Computed values

weissbergite (TlSbS2) (space group P-1) | r2SCAN | unit-cell parameter b: 6.457 Å | unit-cell parameter c: 11.879 Å | unit-cell parameter α: 101.21 ° | interaxial angle β: 97.33 ° | unit cell angle ∠(a, b): 104.07 °; vs experimental value: a = 6.123, b = 6.293, c = 11.838 Å (on the paper's own axes)
marcasite iron ditelluride (space group #58) | r2SCAN | unit-cell parameter b: 6.244 Å | unit-cell parameter c: 3.879 Å; vs experimental value: a = 5.29, b = 6.27, c = 3.86 Å (on the paper's own axes)
2-MnP4 (space group P-1) | PBEsol | unit-cell parameter b: 5.773 Å | unit-cell parameter c: 5.810 Å | unit-cell parameter α: 107.38 ° | interaxial angle β: 115.89 ° | unit cell angle ∠(a, b): 93.90 °; vs experimental value: a = 5.861, b = 5.104, c = 5.836 Å (diffraction, on the paper's own axes)
SrHI3O9 (space group #14) | PBEsol | unit-cell parameter b: 15.984 Å | unit-cell parameter c: 7.308 Å | interaxial angle β: 93.10 °